Compound; Space group; System; Functional; Remark; Effective mass of electrons [mₑ]; observed
MgZnHgTe3; Imm2; -; AM05; -; 0.07; -
ZnS (zinc sulfide); P3m1; under biaxial strain of -2% in the (0001) plane; PBEsol; -; 0.17; unstrained ZnS (F-43m): electron mass = 0.2 m_e (infrared cyclotron resonance in pulsed fields)
MgCdZn₈Se₁₀; P3m1; -; r2SCAN; -; 0.14; -
La₄Y₂O₉; R3; under biaxial strain of -0.5% in the (0001) plane; PBEsol; -; 1.13; -
PbZnO₂; P4/nmm; under biaxial strain of +2% in the (001) plane; r2SCAN; -; 0.29; -
LaNbO₄ (lanthanum niobate); P4̄m2; -; PBE; doubtful; 0.68; -
Ag₂CO₃ (silver carbonate); C2/m; with the lattice vectors of Na₂CO₃; mBJ; -; 0.55; -
HgCd₄S₄Se; I4̄m2; -; PBE; -; 0.09; -
GeSi₂O₆; C2; uniaxial ε_[001] = -2.4%, ε_⊥ = 0; PW91; -; 0.57; -
SnWO₅; Cc; -1% uniaxial strain parallel to [010]; AM05; doubtful; 1.38; -
Ba2HfZrO6; P4/mmm; -; PBE; -; 0.49; -
Hf₂ZrTiO₈; C222; biaxially strained by +4.5% in the (001) plane, cell otherwise fixed; PBEsol; doubtful; 1.05; -
ordered Sc₀.₅In₀.₅N; R3m; -; PBE; -; 0.20; -
SnGeSi₂O₈; P1; -; PBE; -; 0.66; -
Mg₂CdIn₂SiO₈; Cm; -; PBE; -; 0.26; -
MgCrO4; Cmcm; -; PBEsol; -; 2.62; -
AlB₃N₂P₂; P3m1; -; PBE; doubtful; 0.42; -
InB₃N₄; Imm2; at 3 GPa; rev-vdW-DF2; doubtful; 0.86; -
CsRbCd₂F₆; Fm3̄m; +2% uniaxial strain parallel to [111]; PBE; -; 0.42; -
AlBN₂; P6̄m2; -; PBE+D3(BJ); -; 0.77; -
ZrS₂ (zirconium disulfide); P2₁/c; biaxially strained by +2.4% in the (001) plane, cell otherwise fixed; GFN1-xTB (tight binding); doubtful; 3.35; -
ordered Si₀.₅Ge₂.₅N₄; Cc; -; PBEsol; -; 0.30; -
Si₂ZrO₆; Immm; -; PBEsol; -; 0.50; -
CdZnIn₄O₈; F4̄3m; -; PBEsol; -; 0.15; -
BiF₃ (bismuth trifluoride); Pnma; under biaxial strain of -3% in the (001) plane; PBE; doubtful; 1.16; -
AgMg₂GaS₄; Pmn2₁; -; PBEsol; -; 0.21; -
LiNbS₃; R3̄; +0.75% uniaxial strain parallel to [11̄00]; PBEsol; doubtful; 0.86; -
Ba₂SrTi₃O₉; Pm; -; LDA; -; 0.66; -
ordered MoS₀.₂₅Se₁.₇₅; Pm; +2.4% uniaxial strain parallel to [100]; rev-vdW-DF2; -; 0.79; -
ordered Ga₀.₇₅In₀.₂₅N; Amm2; -; PBEsol; -; 0.10; -
Ga₃PAs₂; P3m1; -; revPBE; -; 0.03; -
Ca₄CBr₄; I4/mmm; -; r2SCAN; -; 0.22; -